| compound | symmetry | case | expt. | functional | remark | highest zone-center phonon [cm⁻¹] |
|---|---|---|---|---|---|---|
| HgGa$_2$Se$_2$ | #166 | - | - | DFT-r2SCAN | without LO-TO splitting | 308 |
| BaCa$_4$Cd | #123 | under biaxial strain of +3% in the (001) plane, other dimensions fixed | - | HSEsol | without LO-TO splitting | 162 |
| orthorhombic HRhSe2 | Pmn21 | - | - | HSE06+D3(BJ) | without LO-TO splitting | 2375 |
| TiAuAl$_2$ | #123 | - | - | DFT-HSE06 | without LO-TO splitting | 353 |
| Sc$_3$Sb$_2$S | #71 | in the Sc$_3$As$_2$S lattice | - | DFT-r2SCAN | without LO-TO splitting | 352 |
| In$_3$TeIS | #156 | - | - | DFT-PBEsol | without LO-TO splitting | 142 |
| Rh6CuNiAl4 | I4/mmm | -1.5% biaxial strain in the (100) plane | - | PET-OMat-S (machine-learned potential) | without LO-TO splitting | 368 |
| Sc$_2$NS | #194 | - | - | DFT-PBEsol | without LO-TO splitting | 458 |
| Nb4Se3S | P-6m2 | at 5 GPa | - | PET-OMat-S (machine-learned potential) | without LO-TO splitting | 341 |
| Zn$_3$MoO$_6$ | #146 | under biaxial strain of -2% in the (0001) plane | - | DFT-r2SCAN | without LO-TO splitting | 805 |
| In2AlN3 | P3m1 | - | - | DFT-PBEsol | without LO-TO splitting | 734 |
| Ca$_2$InCuP$_2$ | #187 | - | - | PET-MAD-S 1.6 (machine-learned potential) | without LO-TO splitting | 339 |
| Ga$_3$AlBN$_5$ | #160 | - | - | DFT-r2SCAN | without LO-TO splitting | 1109 |
| Al5As2Sb3 | R-3m | -3% biaxial strain in the (11-20) plane, other dimensions held | - | DFT-PBEsol | without LO-TO splitting | 311 |
| Ca$_2$Ag | #140 | - | - | DFT-r2SCAN | without LO-TO splitting | 179 |
| Hf2ZnN | R-3m | - | - | DFT-HSE06 | without LO-TO splitting | 543 |
| WMoSiGe$_3$ | #38 | - | - | PET-OMat-S (machine-learned potential) | without LO-TO splitting | 314 |
| Ca2PdCuP2 | P-6m2 | - | - | HISS | without LO-TO splitting | 356 |
| Mg2CdSe2Te | Cmc21 | - | - | DFT-r2SCAN | without LO-TO splitting | 290 |
| hexagonal CdTe | - | under biaxial strain of +3% in the (11-20) plane | unstrained CdTe (F-43m): highest zone-centre phonon 141 cm⁻¹ (Raman scattering) | PBEsol+D3(BJ) | without LO-TO splitting | 158 |
| Zn$_2$SnO$_4$ | #65 | - | Zn2SnO4 (inverse spinel, Fd-3m): highest zone-centre phonon 667 cm⁻¹ (ceramic, 300 K, Raman spectroscopy) | rigid-ion Morse (force field) | without LO-TO splitting | 765 |
| ZrNbGa$_2$Sb$_2$ | #99 | - | - | PET-OMat-S (machine-learned potential) | without LO-TO splitting | 207 |
| VNi$_6$Bi | #123 | - | - | DFT-HSE06 | without LO-TO splitting | 285 |
| LaTi2MgC | P4/mmm | - | - | DFT-r2SCAN | doubtful: the cells may be in different spin or electronic states, so their differences needn't come from the stated change; without LO-TO splitting | 500 |
| Mg$_3$Mn$_2$HgSe$_6$ | #156 | - | - | DFT-PBEsol | not the ground state; without LO-TO splitting | 306 |
| SrZrF6 | Fm-3m | - | - | SevenNet-l3i5 (machine-learned potential) | without LO-TO splitting | 613 |
| PtNi$_4$ | #87 | -4.5% strain along the [110] axis, no transverse cell relaxation | - | DFT-r2SCAN | without LO-TO splitting | 299 |
| TiRhPdAg | #47 | - | - | DFT-r2SCAN | without LO-TO splitting | 234 |
| SrAgGa$_3$ | #107 | - | - | DFT-PBEsol | without LO-TO splitting | 198 |
| Rb3YBr6 | R-3 | - | - | SevenNet-0 (machine-learned potential) | without LO-TO splitting | 170 |
| Ba2LaRuO6 | P-1 | +0.5% biaxial strain in the (100) plane | - | DFT-PBEsol | not the ground state; without LO-TO splitting | 725 |
| La3AuS6 | P-1 | -3.6% biaxial strain in the (001) plane, other dimensions held | - | DFT-HSE06 | without LO-TO splitting | 385 |